Calculated properties

According to DFT-r2SCAN, NaSiBO4 (I-4) has an atomic volume of 10.7 Å³/atom. As measured, NaSiBO4 (P63) has a volume of 10.25 Å³/atom (diffraction). According to DFT-r2SCAN, the (110) surface of KWO3 (Pm-3m) has a work function of 3.55 eV.